DFT results

Mo2Zr Laves phase
functional: r2SCAN
cell parameter a: 7.600 Å
experiment: a = 7.581 Å (MgCu2 type)

(11-20) Zn2SSe surface in R3m, 7.8 Å thick layer
functional: PBEsol
electron affinity: 3.69 eV

CrB-type CaSi in Cmcm, (001) surface, 9.7 Å film
functional: LDA
remark: doubtful: it includes the strain energy of another functional's geometry
surface energy σ: 1.02 J/m2

(100) WHfO4 surface in P21, 9.8 Å thick layer
functional: HSE06
calculated smallest direct gap: 1.052 eV

MgSbSe3 in R-3, 2D form, 1-layer
functional: PET-MAD-S 1.6+D3(BJ) (machine-learned potential)
cleaving energy: 0.34 J/m2

(010) Ni2PdCo surface in C2/m, 5.2 Å thick layer
functional: PBE
total magnetic moment per atom: 0.93 μB/atom

Ge2PBr, substitutional Te on the Br site in a sheet, x_Te = 25%
functional: LDA
work function φ: 5.47 eV

(001) α-MoSi2 surface in I4/mmm, 15.7 Å thick layer
functional: PET-OMat-S (machine-learned potential)
surface energy σ: 2.12 J/m2

(11-20) YKS2 surface in R-3m, 6.1 Å thick layer
functional: PET-MAD-S 1.6 (machine-learned potential)
surface energy σ: 0.86 J/m2

(110) Heusler InAg2Li surface, 4.7 Å thick layer
functional: r2SCAN
remark: doubtful: it includes the strain energy of another functional's geometry
surface energy σ: 0.75 J/m2

wurtzite GaN in P63mc, substitutional Mg on the Ga site, substitution level 1/18
functional: PBEsol
cell parameter a: 3.188 Å
cell length c: 5.197 Å
⟨d⟩ from the doped site to its 4 NNs: 2.042 Å
atomic volume change ΔΩ/Ω_0: 0.620 %

Ag2Sc, thin (100)-oriented layer, ~7 Å thick
functional: PBE
electronic DOS in a window of about ±0.2 eV centered on the Fermi energy: 0.809 states/eV per atom

TiCuAl4 in P4/nmm, Ta substituting for Ti, 1 in 4
functional: PBE
substitution energy: 0.50 eV

(10-10) Zr3C2N surface in P-31m, 9.7 Å thick layer
functional: PBEsol
electronic DOS in a window of about ±0.2 eV centered on the Fermi energy: 0.437 states/eV per atom

phenacite-type Ge3N4
functional: PBE
cell parameter a: 8.122 Å
cell length c: 3.111 Å
experiment: a = 8.038, c = 3.074 Å (powder)

PtSn2S3Se3, neutral Se vacancy (site 1 of 3) in a sheet, supercell of 27 atoms
functional: PBE
thickness d from the bottommost to the topmost atom: 3.615 Å
mean radial displacement of the defect's first coordination shell (positive outward): 0.110 Å
max. displacement of host atoms: 0.586 Å